Compound	Space group	Case	Method	Result	experiment
zinc-blende gallium monoarsenide	-	-	DFT (LDA)	m_e* 0.03 mₑ	electron mass 0.067 m_e (zinc blende, literature value)
In₂Te₅ (diindium pentatelluride)	I4/m	-	HSE06@PBE	calculated E_gap 1.24 eV	-
GeSc₂Te₄	I-4m2	-	DFT (PBE)	volume per atom 29.2 Å³ per atom	-
Hf₂TiC₃(110) slab	I4/mmm	9.1-Å-thick slab	DFT (PBEsol)	workfunction 4.15 eV	-